Computed values

crystal  space group  system  expt.  method  computed smallest direct gap [eV]
zinc-blende GeC  F-43m  -2% biaxial strain in the (001) plane  -  GW (G₀W₀@PBE)  4.373
hexagonal Al2SeS  P-6m2, #187  on the lattice of Ga2SeS  -  HSE06  2.902
orthorhombic ZnGeN2  Pna21, #33  on the lattice of ZnSiN2  unstrained ZnGeN2 (Pna21): band gap 3.2 eV (powder, diffuse reflectance at room temperature)  HSE06@PBE  3.951
tetragonal NaLaTi2O6  P4/mmm, #123  -  -  HSE06  3.714